Q: What does PBE+U give for Tl2ZnCrF7 (Ima2)?
A: The maximum local spin moment is 2.920 μB.

Task: estimate the DFT (PBE) result for InAl4P3As2 (R3m) (+2.4% biaxial (0001) strain at constant perpendicular cell length).
Answer: reciprocal of the direction-averaged inverse hole effective mass 0.266 m0, E_strained − E_unstrained 13.67 meV per atom and half-trace of the in-plane stress tensor (compression negative) 3.793 GPa

Q: What does DFT (PBE) give for B2 WMo (Pm-3m) (+1.5% equibiaxial strain in (001))?
A: The lowest zone-center optical phonon frequency (negative if imaginary) is 172.3 1/cm.

Q: What does DFT (PBEsol) give for HfZnO3 (R32) (uniaxial strain ε = +0.75% along [0001])?
A: The reciprocal of the direction-averaged inverse hole effective mass is 1.637 m0, the E_strained − E_unstrained is 0.332 meV per atom and the stress along the uniaxial loading direction (positive for tension) is 1.380 GPa.

Q: What does DFT (LDA) give for Ca2Mn2O5 (Pbam) (remark: not the ground state)?
A: The theoretical bandgap energy is 0.00 eV.

Q: What does DFT (r2SCAN) give for rock-salt AgCl (Fm-3m) (+2.4% biaxial strain in the (111) plane)?
A: The E_strained − E_unstrained is 1.860 meV per atom and the half-trace of the in-plane stress tensor (compression negative) is 0.661 GPa.

Task: estimate the DFT (PBEsol) result for hafnium germanate (Pmn2_1) (+1.6% biaxial (001) strain at constant perpendicular cell length).
Answer: half-trace of the in-plane stress tensor (compression negative) 4.271 GPa

Experimentally, InP (P63mc) has a band gap of 1.42 eV (nanostructure, 300 K, photoluminescence).
Q: What does DFT (PBEsol) give for WZ indium(III) phosphide?
A: The theoretical lowest direct band-gap energy E_dir is 0.645 eV.

Q: What does MACE-MPA-0 (machine-learned potential) give for CuVOTe (P4/nmm) (+0.5% biaxial strain in the (001) plane)?
A: The E_strained − E_unstrained is 0.301 meV per atom and the half-trace of the in-plane stress tensor (compression negative) is 0.569 GPa.

Task: estimate the DFT (PBEsol) result for Si5C (I-4m2) (uniaxial strain ε = -2% along [001]).
Answer: volume per atom 16.2 Å3/atom

Measurements on KLuS2 (R-3m) find an optical gap of 4.03 eV (at room temperature, by photoluminescence excitation, on Eu-doped single-crystalline platelets).
Q: What does DFT (PBE) give for potassium lutetium sulfide (R-3m)?
A: The theoretical bandgap energy is 2.35 eV.

Q: What does PBE+D3(BJ) give for 1T-tin(IV) selenide (P-3m1) (applied [1-100]–[11-20] shear of +4.5%)?
A: The lowest zone-center optical phonon frequency (negative if imaginary) is 121.4 1/cm.

Q: What does DFT (PBE) give for KNaCl2 (P-3m1) (+1.5% biaxial (0001) strain at constant perpendicular cell length)?
A: The lowest zone-center optical phonon frequency (negative if imaginary) is 83.04 1/cm and the average high-frequency dielectric constant is 2.368.

Q: What does PET-MAD-S 1.6 (machine-learned potential) give for AgCuIn2Se2S2 (P-4) (+0.8% equibiaxial strain in (100))?
A: The E_strained − E_unstrained is 0.540 meV per atom and the half-trace of the in-plane stress tensor (compression negative) is 0.400 GPa.

Task: estimate the PET-OMat-S (machine-learned potential) result for Zn6S2Se3Te (Cm).
Answer: Voigt–Reuss–Hill shear modulus 27.25 GPa and E_Hill 70.43 GPa

Task: estimate the HSE06@PBE result for CdSnO2 (P2_1/m).
Answer: theoretical bandgap energy 1.11 eV

Q: What does DFT (r2SCAN) give for Sr2TiPbO6 (P4/mmm)?
A: The effective mass of electrons is 0.22 m0.

Q: What does PET-OMat-S (machine-learned potential) give for BiTlSe2 (R-3m)?
A: The lowest zone-center optical phonon frequency (negative if imaginary) is 38.42 1/cm.

Task: estimate the DFT (r2SCAN) result for In8P7As (R3) (-3.6% strain along [0001], no Poisson relaxation).
Answer: E_strained − E_unstrained 11.86 meV per atom and stress along the uniaxial loading direction (positive for tension) -4.473 GPa

Q: What does PET-OMat-S (machine-learned potential) give for HfTiN (Pmn21)?
A: The formation enthalpy is -1.30 eV per atom.

Q: What does DFT (PBEsol) give for Ni4GeSi3 (P2_1) (at a pressure of 2 GPa)?
A: The volume per atom is 12.0 Å3/atom.

Q: What does DFT (PBE) give for Fe3CoPt3Ni5 (Pmm2) (+3% biaxial strain in the (001) plane)?
A: The magnetic moment is 1.26 μB/atom.

Q: What does DFT (LDA) give for FeCoMn (P3m1) (remark: doubtful: it includes the strain energy of another functional's geometry)?
A: The formation enthalpy is -0.01 eV per atom.

Task: estimate the r2SCAN+rVV10 result for Sn2BiTaO6 (Pmm2).
Answer: ρ_calc 7.494 g cm⁻³, average nearest-neighbor distance ⟨d_NN⟩ 2.052 Å, cell parameter a 3.844 Å, b-axis lattice constant 7.930 Å, unit cell dimension c 5.257 Å and average distance from the Sn site to its 6 nearest neighbors 2.508 Å